cubic barium chloride (space group #225)
functional: r2SCAN+rVV10
volume per atom: 32 A^3/atom
experiment: volume = 32.95 Å³/atom (diffraction)

NaLiV2O4 (space group #8)
functional: r2SCAN+U
volume per atom: 10 A^3/atom

RbLaO2 (space group #166), gap: HSE06, wavelength: 589, thickness: 500
functional: an independent-particle absorption spectrum (r2SCAN, shifted to HSE06's gap)
theoretical absorption onset offset E_onset − Eg: 0.06 eV
index of refraction n for 589 nm light: 1.88
birefringence Δn at 589 nm: 0.088

beta-iron tetraphosphide
functional: DFT-HSE06
theoretical band-gap energy: 1.7 eV
experiment: FeP4 (monoclinic, P21/c): band gap = 0.32 eV (300 K, thermal gap, twice the resistivity activation energy, resistivity vs temperature)

tungsten trifluoride (space group #193)
functional: r2SCAN+rVV10
theoretical minimum direct band gap: 2.34 eV

BaY2PdO5 (space group #127)
functional: r2SCAN+rVV10
total magnetic moment per atom: 0.0 μ_B/atom

Ba2SnPoO6 (space group #87)
functional: r2SCANh
theoretical minimum direct band gap: 3.83 eV
ρ: 7.53 g cm⁻³
decomposition energy ΔEd (compound minus competing phases): 6 meV per atom

NbTeBr3 (space group #2)
functional: r2SCAN+rVV10
total magnetic moment per atom: 0.0 μ_B/atom